When orthorhombic YCuOS (Pmm2) is calculated with MACE-MPA-0 (machine-learned potential) (remark: without LO-TO splitting), the highest Γ-point phonon frequency is 411 cm-1.
We ran r2SCAN+rVV10 on tetragonal TaSi5Ge6 (P-4m2) (at 4 GPa) and found that its density of electronic states g(E) within roughly 0.4 eV on either side of the Fermi level is 0.283 states/eV per atom.
We ran SevenNet-0 (machine-learned potential) on FeCoPdNi (Pmmm) and found that its incompressibility is 140 GPa.
When Fe2MnPd2Ni3 (Pmm2) is calculated with LDA (remark: not the ground state), the magnetic moment is 1.52 Bohr magnetons per atom.
We ran BLYP on tetragonal VTaO4 (I4_1md) (remark: doubtful: it includes the strain energy of another functional's geometry) and found that its formation enthalpy is -2.85 eV atom⁻¹.
When monoclinic CoNiGeSi (P2_1) is calculated with r2SCAN (remark: doubtful: it includes the strain energy of another functional's geometry), the formation enthalpy is -0.23 eV atom⁻¹.
When monoclinic YSc6InN8 (C2/m) is calculated with PBEsol, the average volume per atom is 11.8 Å³ per atom.
When tetragonal BaSrTi2O6 (P4/mmm) is calculated with rigid-ion Morse (force field) (remark: doubtful), the total energy with respect to the Amm2-ordered phase is 2.657 meV/atom.
We ran PET-OMat-S (machine-learned potential) on monoclinic FeNi7 (C2/m) (remark: without LO-TO splitting) and found that its highest Γ-point phonon frequency is 297 cm-1.
When tetragonal MgSnS2 (P4/mmm) is calculated with PBEsol, the incompressibility is 64 GPa.
We ran HSE06 on trigonal ZrSSe (P3m1) and found that its calculated bandgap energy is 1.08 eV. When ZrSSe (P-3m1) is measured, the band gap is 1.46 eV (single crystal, n-type, approximate).
When CsCl-type TlI is calculated with r2SCAN+rVV10, the incompressibility is 23 GPa. In experiments on TlI (Cmcm), the bulk modulus is 17.1 GPa.
We ran PBEsol on Au3Pd2Cu2Al2 (P3m1) and found that its average volume per atom is 14.8 Å³ per atom.
We ran SevenNet-l3i5 (machine-learned potential) on monoclinic ordered Ge0.5Si0.5O2 (C2/m) and found that its total energy with respect to the Pmn21-ordered phase is -1.153 meV/atom.
We ran PBE on cubic Au3Cd (Pm-3m) and found that its average volume per atom is 18.5 Å³ per atom. Experimentally, Au3Cd (P4/mmm) has a volume of 17.46 Å³/atom (diffraction).
We ran PET-OMat-S (machine-learned potential) on trigonal Al3NPAs (P3m1) (remark: without LO-TO splitting) and found that its highest Γ-point phonon frequency is 651 cm-1.
We ran rVV10 on trigonal Pb2Mn2Te5 (P-3m1) and found that its crystallographic density D_x is 7.147 g/cm^3, its average distance from each atom to its closest neighbor is 2.975 Å, its a is 4.243 Å, its unit-cell parameter c is 17.32 Å and its avg. NN distance at the Mn site (6 neighbors) is 2.868 Å.
When cubic Ba2ZrTiO6 (Fm-3m) (at 5 GPa) is calculated with PBE, the average volume per atom is 13.6 Å³ per atom.
We ran PBE0@PBE on Al2S3 (Cc) (on the lattice of Al2Se3) and found that its calculated direct gap E_g,dir is 4.378 eV. Experiment gives unstrained Al2S3 (P61) a band gap of 4.1 eV.
We ran r2SCAN on Au2PdInSn4 (P2/m) (+1.5% biaxial strain in the (001) plane) and found that its longest Pd–X distance (X = first-shell neighbor) is 2.837 Å and its perpendicular strain ε_⊥ along the (001) normal is -1.904 %.
We ran PBE+D3(BJ) on orthorhombic ScB7P8 (Imm2) and found that its average volume per atom is 14.2 Å³ per atom.
When Ta3TiC4 (Cmmm) is calculated with MACE-MPA-0 (machine-learned potential), the formation enthalpy is -0.75 eV atom⁻¹.
When hexagonal FeCo2 (P-6m2) (at 12 GPa) is calculated with PBEsol (remark: doubtful), the density of electronic states g(E) within roughly 0.2 eV on either side of the Fermi level is 1.315 states/eV per atom and the spin polarization near the Fermi level is -4.51 %.
When RbAu3O2 (P-3m1) is calculated with MACE-MPA-0 (machine-learned potential), the average volume per atom is 27.8 Å³ per atom.
When trigonal ordered Ga0.5Al0.5As (P3m1) ((0001) in-plane biaxial strain of +2%, no out-of-plane cell relaxation) is calculated with AM05, the lowest zone-centre optic mode frequency (negative when imaginary) is 63.83 cm-1.
When ZnHfO3 (R3c) is calculated with MACE-MPA-0+D3(BJ) (machine-learned potential), the c44 is 78.13 GPa, the ν_H is 0.242, the longitudinal wave speed c_L in a polycrystal is 5.285 km/s, the isotropic aggregate V_S is 3.083 km/s and the θ_D from the mean sound velocity is 448.3 K.
We ran PET-OMAD-S (machine-learned potential) on rhombohedral ZrTa4C5 (R-3m) (biaxial ε_∥ = +1.5%, (0001) plane) and found that its strain energy is 7.033 meV/atom and its avg. in-plane stress (+ = tension) is 6.699 GPa.
When tetragonal Cu2ZnGeTe4 (I-4) (biaxial ε_∥ = -1.6%, (001) plane) is calculated with LDA, the strain energy is 3.356 meV/atom and the avg. in-plane stress (+ = tension) is -1.279 GPa.
We ran PBEsol on a two-dimensional crystal of GeO and found that its conduction-band effective mass is 0.69 mₑ.
When orthorhombic ReAg (Cmmm) is calculated with PET-OMat-S (machine-learned potential), the lowest zone-centre optic mode frequency (negative when imaginary) is -42.24 cm-1.
We ran r2SCAN on rhombohedral Ag2TaNbO6 (R3) (biaxial ε_∥ = +0.8%, (11-20) plane) and found that its average volume per atom is 12.3 Å³ per atom.
We ran rVV10 on trigonal ordered HfS1.5Te0.5 (P3m1) (constrained to the Mo2S3Te lattice) and found that its average distance from each atom to its closest neighbor is 2.577 Å and its avg. NN distance at the Hf site (6 neighbors) is 2.621 Å.